Computed values

| Formula | Space group | Case | Functional | Cell volume per atom [A^3/atom] | observed |
|---|---|---|---|---|---|
| antifluorite Rb2S | #225 | P = 3 GPa | optB88-vdW | 34.2 | Rb2S (Fm-3m) at ambient pressure: volume = 37.31 Å³/atom (diffraction) |
| beta-GaS | - | - | DFT (LDA) | 20.9 | volume = 21.57 Å³/atom (diffraction) |
| NaSH | P4/nmm | - | PBE+D3(BJ) | 17.9 | - |
| WVO4 | #65 | - | DFT-PBEsol | 10.4 | - |